rSCAN predicts that potassium tritelluride (Pnma, orthorhombic) (under biaxial strain of +2.25% in the (001) plane) (remark: doubtful: the k-points may have missed a band edge, or a crossing of bands) has a computed band gap of 1.0 eV.

DFT-PBEsol gives SrAlS2F (P4/mmm, tetragonal) a density of 3.760 g/cm³, a mean distance to the nearest neighbour of 2.332 Å, a lattice constant a of 4.783 Å, a lattice constant c of 3.816 Å and a mean distance from the Sr site to its 22 nearest neighbours of 3.487 Å.

DFT-r2SCAN gives NbP (F-43m) a density of states within about 0.2 eV of the Fermi level of 1.010 states/eV per atom and a mean Fermi velocity of 3.140 10⁵ m/s.

When Ag2Se (P212121) is measured, the volume is 19.80 Å³/atom (diffraction). PET-OMat-S (machine-learned potential) gives silver selenide (Fm-3m, cubic) a volume of 22 Å³ per atom.